MgSb2O6 (P-31m): calculated and measured properties

Lattice constant a: calculated: HSE06 5.168 Å | measured: 5.116 Å (powder XRD)
Lattice constant c: calculated: HSE06 4.548 Å | measured: 4.538 Å (powder XRD)